First-principles data

Formula, Symmetry, Case, Method, Remark, Vacuum work function [eV], experiment
ordered Sn₀.₅Ge₀.₅Se₂, -, "In substitutional on Ge in a sheet, 16.7% In doping", GGA-PBE, -, 5.91, -
AuO2, -, "(001) film, about 7 Å thick, with Cu for the outermost Au", GGA-PBEsol, -, 6.79, -
MoReS4, -, "neutral S vacancy (next to 1 Mo and 2 Re) in a sheet, 36-atom cell", r²SCAN, doubtful, 4.42, -
W2MoSi6, C222, "(001) surface, 19.9 Å film", AM05, -, 4.13, -
LaGaAl, -, "thin film exposing the (100) face, approximately 13 Å thick, indexed in the ordered unit cell, with Sn on the outermost Al sites", GGA-PBE, -, 3.20, -
NiCoSi₄(112̄0) surface, R3̄m, 7.6 Å slab, GGA-PBE, -, 4.94, -
B2 CoAl, Pm-3m, "(110) surface, 10.1 Å film", LDA, -, 5.10, -
Au(111) surface, Im3̄m, 3.7 Å slab, GGA-PBEsol, -, 5.17, "Au (Fm-3m): work function = 5.3 eV (single crystal, (111) face)"
ZrN(101̄0) surface, P6₃/mmc, 5.5 Å slab, r²SCAN, -, 3.87, ZrN (Fm-3m): work function = 3.9 eV
MnS₂(001) surface, Pa3̄, 5.4 Å slab, GGA-PBE, doubtful, 4.31, -
ordered Si₁.₅Ge₀.₅C(010) surface, Cc, 15.1 Å slab, GGA-PBE, -, 4.85, -
Fe₂CoNi(110) surface, P4/mmm, 5.1 Å slab, LDA, -, 5.16, -
IrPtO₄(100) surface, P4̄2₁m, 6.9 Å slab, GGA-PBE, -, 6.65, -
WC-type NbN(112̄0) surface, -, 7.3 Å slab, GGA-PBEsol, -, 4.12, NbN (phase not stated): work function = 3.92 eV
ordered GaP₀.₅Sb₀.₅(112̄0) surface, R3̄m, 7.4 Å slab, GGA-PBE, -, 4.25, -
Mo3InSe3, P63/m, "(0001) surface, 6.7 Å film", GGA-PBEsol, -, 4.34, -
PtNiGa₂(110) surface, P4/mmm, 8.5 Å slab, LDA, -, 4.94, -
bcc Fe(111) surface, Im3̄m, 6.4 Å slab, RPBE, -, 3.90, work function = 4.81 eV ((111) face)
HfZrCu(100) surface, I4mm, 7.9 Å slab, GGA-PBEsol, -, 3.73, -
MoSTe, P3m1, "sheet, 3 layers", LDA, doubtful, 3.90, -
VWSi4, C2/m, "(110) surface, 5.9 Å film", GGA-PBEsol, -, 4.94, -
PbGe(110) surface, F4̄3m, 11.4 Å slab, LDA, doubtful, 4.36, -
TaSiC₂(112̄0) surface, P6₃mc, 6.4 Å slab, GGA-PBE, -, 3.68, -
AgSb₂AlSe₅, P3m1, "two-dimensional crystal, 2-layer stack", r2SCAN+rVV10, doubtful, 3.89, -
SnPtTe₄(100) surface, C2/m, 10.9 Å slab, GGA-PBEsol, -, 4.59, -
VPtSSe₃, Pm, "two-dimensional crystal, 2-layer stack", PBE+D3(BJ), -, 4.66, -
CoB, -, "(010) film, about 11 Å thick", RPBE, -, 4.89, -
cubic SrSi₂(001) surface, -, 6.5 Å slab, HSE, -, 3.48, -
ordered Sc₀.₅In₀.₅N(010) surface, C2/m, 4.9 Å slab, GGA-PBE, -, 4.07, -
Hf₂Si, -, "thin film exposing the (101) face, ~10 Å thick, outermost Si replaced by Ge", PW91+SOC, -, 3.50, -
CsCl-type MgAu(110) surface, -, 9.2 Å slab, GGA-PBEsol, -, 4.02, -
HfTaS2Te2, P2/m, "sheet, 3 layers", r2SCAN+rVV10, -, 4.70, -